Calculated properties

[DFT-HSE06] zircon-type O8PbThV2 (I-4m2): calculated direct gap E_g^dir = 3.92 eV
[DFT-r2SCAN] rhombohedral perovskite Br3GeRb: V/N = 36.1 Å³/atom; vs measured: Br3GeRb (Pna21): volume 34.80 Å³/atom (diffraction)
[DD-r2SCANH with spin-orbit coupling] hexagonal GaO3Y (P63cm): calculated band gap = 5.88 eV
[a calculation of effective masses (r2SCAN on HSE06's structure, without spin-orbit coupling)] As2CaZn2 (P-3m1): lowest hole effective mass in any crystal direction = 0.29 mₑ, hole effective mass in the heaviest direction = 0.58 mₑ, VB1–VB2 splitting at the VBM = 0.00 eV, minimum energy separation to the next conduction band for states near the CBM = 0.65 eV, minimum splitting between the top two valence bands near the VBM = 0.00 eV, larger of the average electron and hole effective masses in r2SCAN = 0.35 mₑ
[isotropic Eliashberg theory in r2SCAN] TiAl3-type Ga3Ta: isotropic Eliashberg T_c (r2SCAN) = 0.0 K
[at 0 K, the Pockels tensor] Ag2ClNO3 (Pnma): largest component of the clamped Pockels tensor = 0.00 pm/V, maximum ratio of clamped n³r to the dielectric constant in the field direction = 0.00 pm/V, clamped n³r along the optimal direction = 0.0 pm/V
[r2SCAN+rVV10] NaNb2O6Rb (R3): V/N = 12.9 Å³/atom
[self-consistent phonons (a learned potential corrected by PBEsol, on DFT's structure as the potential relaxed it when warm)] AcF7Pb2 (R3m), temperature: 300: SCPH static-limit frequency of the lowest superlattice phonon at room temperature with a potential corrected to the PBEsol level = -61 cm⁻¹, static frequency of the lowest zone-centre optic mode at room temperature from SCPH using a potential corrected to PBEsol = 28 cm⁻¹, static frequency of the lowest zone-center optical phonon, if polar, at room temperature (SCPH, PBEsol-corrected potential) = 28 cm⁻¹, degree of anharmonicity σ at room temperature from SCPH, as relaxed with a machine-learning potential corrected to PBEsol = 0.44, SCPH volume V at room temperature using an interatomic potential corrected to PBEsol = 16.42 Å³/atom
[r2SCAN+rVV10] Br4ClLaO4 (Pc): V/N = 19.9 Å³/atom
[r2SCAN+rVV10] Cl6GaIn2Sc (Fm-3m): crystallographic density D_x = 3.22 g/cm3, E_compound − E_competing phases = 107 meV atom⁻¹, cohesive energy of the solid = 3.54 eV atom⁻¹
[DFT-r2SCAN] BBe2CuS4 (I-42m): formation energy from the elements = -0.83 eV atom⁻¹
[DFT-HSE06] K2O3Ti (Cmc21): calculated band gap = 5.44 eV
[DFT-PBE] CuPtTe3 (R3m): V/N = 25.7 Å³/atom
[DFT-PBEsol] H2IrMg2 (Cmcm): magnetic moment per atom = 0.00 μB/atom
[r2SCAN+rVV10 with independent particles and r2SCAN+rVV10's gap] NaSnAs (P63mc): ion-clamped dielectric constant within the independent-particle approximation (IPA) = 11.07, difference in optical absorption threshold between polarizations = 0.66 eV
[r2SCAN+rVV10] NaTe6Th2Tl3 (C2/m): calculated band gap = 1.42 eV